Q: What does GFN1-xTB (tight binding) give for Cu3IBr2 (space group #164) (remark: without LO-TO splitting)?
A: The highest-frequency Γ mode without LO–TO splitting is 159 1/cm.

Q: What does r2SCAN+rVV10 give for CdI2-type hafnium(IV) selenide (remark: without LO-TO splitting)?
A: The highest-frequency Γ mode without LO–TO splitting is 222 1/cm.

Task: estimate the DFT-PBEsol result for SrAg2Si2 (space group I4/mmm) (+2% biaxial strain in the (001) plane) (remark: without LO-TO splitting).
Answer: highest-frequency Γ mode without LO–TO splitting 393 1/cm

Task: estimate the PET-OMAD-S+D3(BJ) (machine-learned potential) result for CsPbCl2Br perovskite (space group #123) (remark: without LO-TO splitting).
Answer: highest-frequency Γ mode without LO–TO splitting 157 1/cm

Task: estimate the DFT-PBEsol result for TaGe (space group F-43m) (remark: without LO-TO splitting).
Answer: highest-frequency Γ mode without LO–TO splitting 239 1/cm

Task: estimate the PET-OMat-S (machine-learned potential) result for NbCoNiSi2 (space group #119) (remark: without LO-TO splitting).
Answer: highest-frequency Γ mode without LO–TO splitting 530 1/cm

Task: estimate the PET-MAD-S 1.6 (machine-learned potential) result for InBN2 (space group #115) (+1% strain applied along the [110] axis) (remark: without LO-TO splitting).
Answer: highest-frequency Γ mode without LO–TO splitting 900 1/cm

Q: What does DFT-PBEsol give for ordered Ga0.5Al0.5N (space group #156) (lattice fixed to that of InAlN2) (remark: without LO-TO splitting)?
A: The highest-frequency Γ mode without LO–TO splitting is 562 1/cm.

Q: What does revPBE give for SrHfP2 (space group #166) (remark: without LO-TO splitting)?
A: The highest-frequency Γ mode without LO–TO splitting is 318 1/cm.

Q: What does PET-OMat-S (machine-learned potential) give for Sr3Mg3N4 (space group #10) (remark: without LO-TO splitting)?
A: The highest-frequency Γ mode without LO–TO splitting is 692 1/cm.

Q: What does DFT-PBEsol give for Au3CuSn4 (space group P-3m1) (remark: without LO-TO splitting)?
A: The highest-frequency Γ mode without LO–TO splitting is 225 1/cm.

Q: What does rev-vdW-DF2 give for YSc2N3 (space group I4/mmm) (remark: without LO-TO splitting)?
A: The highest-frequency Γ mode without LO–TO splitting is 578 1/cm.

Q: What does r2SCAN+rVV10 give for trigonal Se (space group P3221) (remark: without LO-TO splitting)?
A: The highest-frequency Γ mode without LO–TO splitting is 230 1/cm.
Measurements on it find a highest zone-centre phonon of 237 cm⁻¹ (trigonal, A1 Raman).

Q: What does rVV10 give for Ga2AlB2N5 (space group #44) (ε_biax = -3.6% in the (001) plane) (remark: without LO-TO splitting)?
A: The highest-frequency Γ mode without LO–TO splitting is 1018 1/cm.

Q: What does DFT-PBE give for tetragonal germanium(IV) oxide (ε_biax = +3% in the (001) plane) (remark: without LO-TO splitting)?
A: The highest-frequency Γ mode without LO–TO splitting is 741 1/cm.
In the lab, unstrained GeO2 (rutile-type, P42/mnm) shows a highest zone-centre phonon of 873 cm⁻¹ (300 K, micro-Raman spectroscopy).

Task: estimate the DFT-PBEsol result for PbTiO2S (space group #99) (remark: without LO-TO splitting).
Answer: highest-frequency Γ mode without LO–TO splitting 461 1/cm

Q: What does DFT-PBEsol give for Cs3AgS (space group #194) (remark: without LO-TO splitting)?
A: The highest-frequency Γ mode without LO–TO splitting is 220 1/cm.

Task: estimate the PET-OMAD-S (machine-learned potential) result for Ga7N4P3 (space group R3m) (remark: without LO-TO splitting).
Answer: highest-frequency Γ mode without LO–TO splitting 639 1/cm

Task: estimate the DFT-PBE result for rock-salt barium monoselenide (ε_biax = +2.4% in the (001) plane) (remark: without LO-TO splitting).
Answer: highest-frequency Γ mode without LO–TO splitting 110 1/cm
When unstrained BaSe (Fm-3m) is measured, the highest zone-centre phonon is 100 cm⁻¹ (infrared reflection TO mode).

Task: estimate the GFN1-xTB (tight binding) result for nantokite (copper monochloride) (-2% strain applied along the [001] axis) (remark: without LO-TO splitting).
Answer: highest-frequency Γ mode without LO–TO splitting 220 1/cm
In experiments on unstrained CuCl (F-43m), the highest zone-centre phonon is 166 cm⁻¹ (4.2 K, inelastic neutron scattering).

Q: What does DFT-PBE give for ordered Ta0.25Nb0.75N (space group #25) (remark: without LO-TO splitting)?
A: The highest-frequency Γ mode without LO–TO splitting is 588 1/cm.

Q: What does PET-OMat-S+D3(BJ) (machine-learned potential) give for TaNb2BiO10 (space group P-4) (remark: without LO-TO splitting)?
A: The highest-frequency Γ mode without LO–TO splitting is 925 1/cm.

Task: estimate the DFT-PBE result for ZnSnN2 (zinc tin nitride) (space group #160) (remark: without LO-TO splitting).
Answer: highest-frequency Γ mode without LO–TO splitting 602 1/cm

Q: What does PET-OMat-S (machine-learned potential) give for C5SiN8 (space group #82) (remark: without LO-TO splitting)?
A: The highest-frequency Γ mode without LO–TO splitting is 1214 1/cm.

Q: What does DFT-PBE give for ordered Si0.5Sn0.5 (space group #51) (ε_biax = -0.75% in the (001) plane) (remark: without LO-TO splitting)?
A: The highest-frequency Γ mode without LO–TO splitting is 393 1/cm.

Q: What does MACE-MPA-0 (machine-learned potential) give for Mn2AlTaO6 (space group #225) (remark: not the ground state; without LO-TO splitting)?
A: The highest-frequency Γ mode without LO–TO splitting is 882 1/cm.

Q: What does DFT-r2SCAN give for Ga5AlP6 (space group #21) (ε_biax = +2.4% in the (001) plane) (remark: without LO-TO splitting)?
A: The highest-frequency Γ mode without LO–TO splitting is 435 1/cm.

Task: estimate the PET-OMat-S (machine-learned potential) result for KIn2CSb (space group #99) (remark: without LO-TO splitting).
Answer: highest-frequency Γ mode without LO–TO splitting 350 1/cm

Task: estimate the AM05 result for NaCl-type cadmium monosulfide (remark: without LO-TO splitting).
Answer: highest-frequency Γ mode without LO–TO splitting 135 1/cm
When CdS (F-43m) is measured, the highest zone-centre phonon is 246 cm⁻¹ (film, 4.1 nm, 100 K, in situ resonant Raman).

Q: What does PET-OMAD-S (machine-learned potential) give for SnGe (space group Fmmm) (+0.75% shear strain between [010] and [100]) (remark: without LO-TO splitting)?
A: The highest-frequency Γ mode without LO–TO splitting is 203 1/cm.

Q: What does SCAN give for ordered Ge0.25Si0.75 (space group #160) (remark: without LO-TO splitting)?
A: The highest-frequency Γ mode without LO–TO splitting is 503 1/cm.
When Ge0.25Si0.75 (diamond-type random alloy, Fd-3m) is measured, the highest zone-centre phonon is 502 cm⁻¹ (film, 300 K, Raman scattering).

Task: estimate the DFT-PBE result for a freestanding sheet of HfS2 (hafnium(IV) sulfide) (lattice fixed to that of PtS2) (remark: without LO-TO splitting).
Answer: highest-frequency Γ mode without LO–TO splitting 329 1/cm